Calculations on MoVTe₄ (No. 187) with rev-vdW-DF2 yield a lattice constant a of 3.559 Å, a lattice constant c of 13.78 Å, a density of 7.223 g/cm³, a mean distance to the nearest neighbour of 2.716 Å, a shortest distance from Te to its first shell of neighbours of 2.698 Å and a longest distance from Te to its first shell of neighbours of 2.735 Å.
With LDA, we obtain for Ta2Nb3P5 (C2/m) a density of states within about 0.2 eV of the Fermi level of 0.639 states/eV per atom.
With PBE+D3(BJ), we obtain for TlAlAs₂ (No. 123) a volume of 21.5 Å³ per atom.
Calculations on orthorhombic tin monosulfide (No. 62) with GW (G₀W₀@PBE) (remark: doubtful) yield a calculated smallest direct gap of 1.225 eV. Experiment gives SnS (Pnma) a smallest direct gap of 1.33 eV (orthorhombic layered, single crystal, 300 K, spectroscopic ellipsometry).
With GGA-PBE, we obtain for LiCaAlP2 (Pmmm) a lattice constant a of 3.817 Å, a lattice constant b of 5.011 Å, a lattice constant c of 6.256 Å, a density of 1.887 g/cm³, a mean distance to the nearest neighbour of 2.560 Å and a shortest distance from Al to its first shell of neighbours of 2.449 Å.
With GGA-PBE, we obtain for LaBiAl₂O₆ (No. 155) an energy of formation of -2.65 eV per atom.
With GGA-PBE, we obtain for RhCuAl₄ (No. 123) a density of states within about 0.2 eV of the Fermi level of 0.453 states/eV per atom.
With LDA, we obtain for ordered BeI₁.₂₅Br₀.₇₅ (No. 1) a hole mass (harmonic mean over directions) of 3.217 m_e.
With GGA-PBE, we obtain for CdZn₅S₅Te (No. 156) an energy of formation of -0.66 eV per atom.
Calculations on ordered AlP₀.₂₅As₀.₇₅ (No. 160) with LDA (remark: without LO-TO splitting) yield a top optical phonon of 442 cm⁻¹.
With r²SCAN, we obtain for Hf₂Ag (No. 139) a volume of 20.5 Å³ per atom.
With r²SCAN, we obtain for MgO (F-43m) an energy of formation of -2.82 eV per atom. In experiments on MgO (Fm-3m), the formation enthalpy is -602 kJ/mol (298 K).
With PET-OMat-S (machine-learned potential), we obtain for B33 ZrAl an energy of formation of -0.47 eV per atom. In experiments on it, the formation enthalpy is -85 kJ/mol.
Calculations on Pb₂HfTiO₆ (No. 38) with mBJ (remark: doubtful) yield a mean electron mass of 1.32 electron masses.
With GGA-PBE, we obtain for vanadium monoxide (No. 166) a calculated band gap of 0.72 eV.
Calculations on Al₄AsPS₃ (No. 187) with GGA-PBE yield a density of states within about 0.2 eV of the Fermi level of 0.165 states/eV per atom.
With HSE06+D3(BJ), we obtain for PbSiC₂ (No. 115) a calculated band gap of 1.90 eV.
With PET-OMat-S (machine-learned potential), we obtain for L12 PdCu₃ a volume of 12.8 Å³ per atom. When it is measured, the volume is 12.56 Å³/atom (diffraction).
With SevenNet-0+D3(BJ) (machine-learned potential), we obtain for LiCuTa₂O₆ (No. 146) a volume of 10.9 Å³ per atom.
With r²SCAN, we obtain for BaPt₅ (No. 191) (-1.5% biaxial strain in the (0001) plane) a density of states within about 0.2 eV of the Fermi level of 0.567 states/eV per atom, an energy relative to the unstrained cell of 6.766 meV/atom and a mean in-plane stress, positive in tension of -3.638 GPa.
With WC, we obtain for KLiCu₂Te₂ (No. 164) a volume of 22.7 Å³ per atom.
Calculations on tellurium (No. 221) with PBE+D3(BJ) yield a density of 6.764 g/cm³, a mean distance to the nearest neighbour of 3.152 Å, a lattice constant a of 3.152 Å and a shortest distance from Te to another atom of 3.152 Å. Experimentally, Te (hcp) has a density of 6240 kg/m³, or 6.24 g/cm³.
With LDA, we obtain for Pt2Pd2GeSi3 (Pm) a density of states within about 0.2 eV of the Fermi level of 0.274 states/eV per atom.
Calculations on Ge₂ZrTiO₆ (No. 160) (+2.4% uniaxial strain along [0001]) with GGA-PBEsol yield a volume of 13.2 Å³ per atom.
With LDA, we obtain for Ba₂BiTaO₆ (No. 225) a calculated band gap of 2.55 eV. As measured, Ba2BiTaO6 (R-3) has a band gap of 3.2 eV (film, 40 nm, optical absorption).
Calculations on BaAl2SnO6 (R32) (at 4.5 GPa) with rigid-ion Morse (force field) yield a volume of 10.8 Å³ per atom.
With PET-MAD-S 1.6 (machine-learned potential), we obtain for ordered In₀.₅Ga₀.₅P (No. 115) a volume of 22.9 Å³ per atom.
With PET-OMat-S (machine-learned potential), we obtain for TiSi₅C₅Sn (No. 156) (remark: doubtful: it includes the strain energy of another functional's geometry) an energy of formation of -0.08 eV per atom.
With LAK, we obtain for HfTi₂NbN₄ (No. 99) (+1.5% biaxial strain in the (100) plane) a density of states within about 0.2 eV of the Fermi level of 0.394 states/eV per atom.
Calculations on CdMnSe₂ (No. 156) with HSE06 yield a largest spin moment on one atom of 4.530 μB.
Calculations on ordered Hf₀.₅Zr₀.₅O₂ (No. 7) (+1% biaxial strain in the (010) plane, other dimensions held) with r²SCAN yield a mean distance to the nearest neighbour of 2.085 Å, a shortest distance from Zr to its first shell of neighbours of 2.052 Å and a longest distance from Zr to its first shell of neighbours of 2.290 Å.
Calculations on fcc nickel (+0.75% shear strain between [110] and [001]) with GGA-PBE yield a mean distance to the nearest neighbour of 2.480 Å, a shortest distance from Ni to its first shell of neighbours of 2.480 Å and a longest distance from Ni to its first shell of neighbours of 2.493 Å.